Q: What does PBEsol give for PbBiO2Cl in Cmcm?
A: The formation energy is -1.32 eV per atom.

Task: estimate the PBEsol result for KFeO₂ in No. 61.
Answer: lattice constant a 5.517 Å, lattice constant b 11.076 Å and lattice constant c 15.789 Å
Measurements on it find a = 5.6, b = 11.26, c = 15.941 Å (320 K, neutron powder diffraction, on the paper's own axes).

Task: estimate the r2SCAN+D3 result for chalcopyrite AgGaTe₂.
Answer: volume 30.1 Å³ per atom
In the lab, it shows a volume of 29.51 Å³/atom (diffraction).

Task: estimate the LAK result for rutile FeF₂.
Answer: isotropic shear modulus 37.8 GPa, isotropic Young's modulus 102 GPa, isotropic Poisson's ratio 0.349, elastic constant C11 135 GPa, elastic constant C12 98.7 GPa and elastic constant C13 90.8 GPa
Measurements on it find a C11 of 121.1 GPa (298 K), a C12 of 92.75 GPa (298 K) and a C13 of 93.04 GPa (1.5 K).

Q: What does B3LYP give for EuMnO3 in Pnma?
A: The spin moment of Eu is 5.88 μB and the spin moment of Mn is 3.27 μB.

Task: estimate the SCAN result for LuMnO₃ in No. 185.
Answer: isotropic shear modulus 83.3 GPa, isotropic Young's modulus 218 GPa, isotropic Poisson's ratio 0.306, elastic constant C11 253 GPa, elastic constant C12 131 GPa and elastic constant C13 144 GPa

Task: estimate the HSE06+D3 result for Dy₂O₃ in No. 206.
Answer: lattice constant a 10.509 Å
When it is measured, a = 10.65 Å (D5_3 (bixbyite type), diffraction).

Q: What does LDA give for zinc blende AgI?
A: The volume is 32.0 Å³ per atom.
As measured, it has a volume of 34.31 Å³/atom (diffraction).

Task: estimate the HSE06+D3 result for marcasite-type FeSe₂.
Answer: calculated least direct gap 2.53 eV

Task: estimate the HSE06+D3 result for δ-CsPbI₃ in No. 62.
Answer: calculated band gap 3.18 eV

Task: estimate the r2SCAN-L result for Ni3Ti-type HfPd₃.
Answer: formation energy -0.82 eV per atom
As measured, it has a formation enthalpy of -354 kJ/mol (powder, direct synthesis calorimetry).

Task: estimate the rev-vdW-DF2 result for Cu2MgSiS4 in Pmn21.
Answer: calculated least direct gap 1.67 eV
As measured, it has a band gap of 3.2 eV (powder, UV/Vis/NIR diffuse reflectance).

Task: estimate the BEEF-vdW result for In₄Te₃ in No. 58.
Answer: formation energy -0.30 eV per atom
As measured, it has a formation enthalpy of -235.5 kJ/mol, or -0.3487 eV/atom (powder, 298.15 K, bomb calorimetry of the reaction with Te to InTe).

Q: What does HSE06 give for cervantite (SbO₂)?
A: The volume is 13.0 Å³ per atom.
As measured, SbO2 (Pna21) has a volume of 12.90 Å³/atom (diffraction).

Q: What does MS2 give for YNi₂B₂C in No. 139?
A: The net magnetic moment is 0.00 μB per atom.

Q: What does PBE give for Ca₃WO₆ in No. 14?
A: The formation energy is -2.82 eV per atom.
When it is measured, the formation enthalpy is -2930 kJ/mol (298 K, thermochemical tables).